Calculated properties

| crystal | symmetry | case | theory | remark | result | expt. |
|---|---|---|---|---|---|---|
| PdAu | No. 166 | neutral Au-site vacancy (VAu), Au-rich limit, 32-atom supercell under +0.8% (0001) biaxial strain ({111} of the parent cubic lattice) | PBEsol | doubtful | formation energy E_f 1.44 eV | - |
| ordered Hf0.75Zr0.25N | No. 123 | Mo replacing Zr (MoZr), 1 of 4 replaced | r2SCAN | - | unit-cell parameter a 3.192 Å; c-axis length 9.040 Å; mean dopant-site bond length (CN = 6) 2.285 Å; relative change in volume per atom -0.955 % | - |
| zinc blende indium phosphide | No. 216 | - | PET-MAD-S 1.6 (machine-learned potential) | - | B0 64 GPa | bulk modulus 71 GPa (from measured elastic constants) |
| hexagonal lanthanum chloride | - | (0001) surface plane, 8.7-Å-thick slab | PBE | - | electron affinity (EA) 3.57 eV | - |